First-principles data

TaThN3 in No. 74 was studied in DFT-r2SCAN, where its net spin moment equals 0.00 μB/atom. Within DFT-r2SCAN, Ba2SrY4O9 in R3 is found to have a Debye velocity vD of 3.43 km/s, a maximum speed of sound in any direction of 6.34 km/s, a min. single-crystal sound speed (all directions) of 2.68 km/s, a polycrystalline acoustic impedance of 31.4 MRayl and a minimum lattice thermal conductivity at 300 K (Cahill model) of 0.90 W/(m K). Ba2AsH in P4/nmm was studied in r2SCAN+rVV10, where its formation energy equals -1.10 eV per atom. Within DFT-PBEsol, BaCu2As2 in I4/mmm is found to have a density of 6.97 g/cm3 and a DOS at the Fermi level of 0.46 per eV per atom. BiAgBa in No. 187 was studied in DFT-r2SCAN, where its formation energy equals -0.76 eV per atom. PaRbSe3 in No. 185 (NSP calculation) was studied in r2SCAN+rVV10, where its density equals 5.40 g/cm3 and its cohesive energy (E_coh) equals 4.66 eV per atom. thallium hexachloroplatinate in No. 225 was studied in DD-r2SCANH with spin-orbit coupling, where its calculated band gap Eg equals 3.30 eV. Cr3O5 in No. 12 was studied in r2SCAN+U, where its formation energy equals -2.14 eV per atom. Ni3NaO6 in No. 12 was studied in r2SCAN+U, where its average volume per atom equals 11.6 Å^3/atom. IrSrSi in No. 198 was studied in DFT-r2SCAN, where its density equals 7.52 g/cm3, its cohesive energy (E_coh) equals 5.32 eV per atom and its DOS at the Fermi level equals 0.70 per eV per atom. LiCaSb in F-43m was studied in r2SCAN+rVV10, where its density equals 3.16 g/cm3, its energy relative to competing phases equals 132 meV per atom and its cohesive energy (E_coh) equals 3.19 eV per atom. V2OS2 in No. 139 was studied in DFT-r2SCAN, where its current spin polarization P (maximized over direction) equals 0.0 %, its max. AM spin splitting equals 0.00 eV, its average altermagnetic spin splitting equals 0.000 eV and its energy gain of the most stable altermagnetic configuration over the lowest non-altermagnetic one equals -1.2 meV per magnetic atom. Within r2SCAN+rVV10, Ni4NaO4F in No. 139 is found to have a density of 6.05 g/cm3, an energy relative to competing phases of 81 meV per atom and a cohesive energy (E_coh) of 4.79 eV per atom. PdGeI6 in No. 146 was studied in rev-vdW-DF2, where its calculated band gap Eg equals 0.13 eV. MnCrAsO6 in P-421m was studied in r2SCAN+U, where its max. AM spin splitting equals 0.16 eV, its average altermagnetic spin splitting equals 0.044 eV and its energy gain of the most stable altermagnetic configuration over the lowest non-altermagnetic one equals 16.7 meV per magnetic atom. Within PBEsol, at 300 K with vibrations, calcite lutetium borate in No. 167 is found to have a vibrationally corrected PBEsol equilibrium volume at 300 K of 11.27 Å^3/atom. As measured, LuBO3 (R-3c) has a volume of 11.31 Å³/atom (diffraction). Within r2SCAN+rVV10, MoLa3Sb5 in No. 193 (NSP calculation) is found to have an average volume per atom of 27.2 Å^3/atom. Within DFT-r2SCAN, Cd3Ti2C in No. 194 is found to have a formation energy of -0.45 eV per atom. Within DFT-r2SCAN, Li2I2O8 in No. 1 is found to have a density of 3.58 g/cm3, an energy relative to competing phases of 82 meV per atom and a cohesive energy (E_coh) of 3.12 eV per atom. Co4MnSc in No. 216 (double counting: fixed, kelvin: 600) was studied in PBEsol+DMFT at 600 K with a fixed double counting, where its relative DMFT spectral weight of the magnetic ions at the poorer gap edge (taken as 0 for no gap or a gap set by a wide band) equals 0.0 %. Nb2CaN4 in No. 13 (element: N) was studied in PBEsol, harmonic, where its lowest non-acoustic phonon frequency at Γ using the PBEsol functional (negative values denote imaginary modes) equals 40 cm⁻¹, its highest zone-centre vibrational frequency in PBEsol neglecting LO–TO splitting equals 747 cm⁻¹, its PBEsol-calculated frequency of the lowest-lying cell-doubling phonon (negative for an unstable mode) equals -49 cm⁻¹, its most negative phonon frequency (PBEsol, 0 if no imaginary modes) equals -49 cm⁻¹ and its ω_max (PBEsol phonons) equals 768 cm⁻¹. HfOS in R-3m was studied in DFT-HSE06, where its calculated band gap Eg equals 3.40 eV. Within r2SCAN+U, WAgF8 in No. 11 is found to have a density of 4.95 g/cm3. Within DFT-PBE, LiLaTe2 in P3m1 is found to have a calculated direct band gap of 2.05 eV.